Computed values

Measurements on YTiO3 (Pnma) find an ordered moment of 0.753 μB (for Ti, the component along the 7.6 Å axis, at 2 K, by neutron diffraction, on a powder). We ran r²SCAN on perovskite YTiO3 [Pnma] and found that its spin moment of Ti is 0.65 μB.
When tetragonal ZrSiS [P4/nmm] is calculated with r2SCAN+rVV10, the isotropic shear modulus is 97.5 GPa, the isotropic Young's modulus is 237 GPa, the isotropic Poisson's ratio is 0.213, the elastic constant C11 is 278 GPa, the elastic constant C12 is 74.7 GPa and the elastic constant C13 is 81.7 GPa.
Experiment gives MoO3 (Pnma) a formation enthalpy of -755.3 kJ/mol (298 K). We ran HSE on alpha-MoO3 [Pnma] (remark: it relaxed far from the starting structure) and found that its formation energy is -1.86 eV per atom.
Experiment gives GdAlO3 (Pnma) a = 5.29, b = 7.44, c = 5.25 Å (powder XRD, on the paper's own axes). We ran GGA-PBEsol on orthorhombic GdAlO3 and found that its lattice constant a is 5.310 Å, its lattice constant b is 7.426 Å and its lattice constant c is 5.228 Å.
Experiment gives Ag2WO4 (phase not stated) a formation enthalpy of -965.71 kJ/mol. We ran LAK on γ-Ag2WO4 [Fd-3m] and found that its formation energy is -1.60 eV per atom.
When hexagonal Bi3(TeO6)(BO3) [P63] is calculated with vdW-DF3-opt2, the theoretical band gap is 2.65 eV.
As measured, MgCr2O4 (Fd-3m) has a band gap of 3.47 eV (nanostructure, UV-vis absorbance). When spinel MgCr2O4 is calculated with optB88-vdW, the theoretical band gap is 1.82 eV.
When D019 LaAl3 is calculated with vdW-DF-cx, the volume is 21.9 Å³ per atom.
Experiment gives MgTa2O6 (P42/mnm) a band gap of 4.28 eV (absorption edge in optical transmission). We ran r2SCAN+D4 on tetragonal MgTa2O6 [P42/mnm] and found that its theoretical band gap is 3.41 eV.
We ran BEEF-vdW on L21 Ni2VGa and found that its formation energy is -0.27 eV per atom.
When LiLuF4 [I41/a] is calculated with GGA-PBEsol, the isotropic shear modulus is 34.3 GPa, the isotropic Young's modulus is 91.1 GPa, the isotropic Poisson's ratio is 0.329, the elastic constant C11 is 132 GPa, the elastic constant C12 is 56.0 GPa and the elastic constant C13 is 65.0 GPa.
Experiment gives Be2C (Fm-3m) a formation enthalpy of -117.15 kJ/mol (298.15 K). We ran BLYP on antifluorite Be2C and found that its formation energy is -0.33 eV per atom.
Measurements on Bi2MnTe4 (R-3m) find a = 4.334, c = 40.91 Å (diffraction). We ran LDA on Bi2MnTe4 [R-3m] and found that its lattice constant a is 4.228 Å and its lattice constant c is 39.828 Å.
Experiment gives CsPbCl3 (Pm-3m) a bulk modulus of 20.5 GPa (cubic perovskite, single crystal, 323 K, adiabatic, Hill average from single-crystal elastic constants, ultrasonic pulse). When cubic CsPbCl3 [Pm-3m] is calculated with r2SCAN+D4, the bulk modulus is 25 GPa.
As measured, Na2CdGe2S6 (Cc) has a volume of 23.99 Å³/atom (296 K, diffraction). When monoclinic Na2CdGe2S6 [Cc] is calculated with AM05, the volume is 24.8 Å³ per atom.
When TaCl4 (C2/m) is measured, the formation enthalpy is -705 kJ/mol (monoclinic, 298 K). We ran vdW-DF2 on TaCl4 [C2/m] and found that its formation energy is -1.58 eV per atom.
When EuTe (Fm-3m) is measured, the highest zone-centre phonon is 110 cm⁻¹ (at 5 K, by far-infrared transmission, on a film). We ran PET-OMat, harmonic, on a structure that the potential relaxed and DFT didn't on rocksalt EuTe (remark: without LO-TO splitting) and found that its highest zone-center phonon is 106 cm⁻¹.
When LiNbO3 (R3c) is measured, the bulk modulus is 115.4 GPa (single crystal, 298 K, constant E, Reuss value from measured single-crystal elastic constants). We ran B3LYP on rhombohedral LiNbO3 [R3c] and found that its bulk modulus is 110 GPa.
In experiments on ZrGeO4 (I41/a), the bulk modulus is 238 GPa. We ran PET-OMat, Reuss's bound at 300 K, on a structure that the potential relaxed and DFT didn't on tetragonal ZrGeO4 [I41/a] and found that its bulk modulus is 191 GPa.
Measurements on Li2In2SiS6 (Cc) find a volume of 21.87 Å³/atom (296 K, diffraction). When monoclinic Li2In2SiS6 [Cc] is calculated with PBE+D3, the volume is 21.3 Å³ per atom.
When orthorhombic Li2Mo2O5(SeO3)2 [Pmn21] is calculated with r2SCAN+rVV10, the lattice constant a is 8.236 Å, the lattice constant b is 16.538 Å and the lattice constant c is 19.079 Å.
When orthorhombic LuFeO3 [Pnma] is calculated with optB88-vdW, the formation energy is -2.66 eV per atom.
As measured, Ni4B3 (Pnma) has a formation enthalpy of -179.1 kJ/mol (orthorhombic, 298 K). When o-Ni4B3 is calculated with r2SCAN0, the formation energy is -0.16 eV per atom.
Experimentally, Si (Fd-3m) has a refractive index of 3.42 (at 4000 nm). We ran r2SCAN with independent particles and HSE06's gap, at 589 nm on Si (geometry: r2SCAN) and found that its refractive index is 3.62 and its birefringence is 0.000.
When 1T-ZrS2 is calculated with r2SCAN0, the highest phonon at Γ with LO-TO splitting is 366 cm⁻¹.
Measurements on Ni3B (Pnma) find a formation enthalpy of -88.9 kJ/mol (orthorhombic, 298 K). When orthorhombic Ni3B [Pnma] is calculated with PET-OMat (a learned potential that was trained on PBE), at its own relaxed structure and not DFT's, the formation energy is -0.25 eV per atom.
When Li2CO3 (C2/c) is measured, the refractive index is 1.43 (monoclinic, at 589 nm, lower of two listed values). When monoclinic Li2CO3 is calculated with r²SCAN (remark: of the electrons alone, at long wavelengths), the refractive index is 1.53 and the birefringence is 0.142.
Measurements on Rb2In2(Te4O10)(TeO3)2 (P-1) find a volume of 17.27 Å³/atom (298 K, diffraction). We ran BLYP on triclinic Rb2In2(Te4O10)(TeO3)2 [P-1] and found that its volume is 19.6 Å³ per atom.
We ran r2SCAN0 on orthorhombic AgVO2(IO3)2 [Pccn] and found that its lattice constant a is 10.588 Å, its lattice constant b is 17.941 Å and its lattice constant c is 14.114 Å.
When KPb2Cl5 [P21/c] is calculated with HSE06+D3 (remark: it relaxed far from the starting structure), the lattice constant a is 8.765 Å, the lattice constant b is 7.835 Å, the lattice constant c is 12.390 Å and the cell angle β is 89.99 degrees.
We ran G₀W₀@r2SCAN on tetragonal La10OSe14 [I41/acd] (after r2SCAN+rVV10 structural relaxation) and found that its theoretical band gap is 2.82 eV.
Measurements on Bi2Hg3S2Cl8 (C2/m) find a volume of 26.40 Å³/atom (293 K, diffraction). When monoclinic Bi2Hg3S2Cl8 [C2/m] is calculated with PBE+D3, the volume is 26.8 Å³ per atom.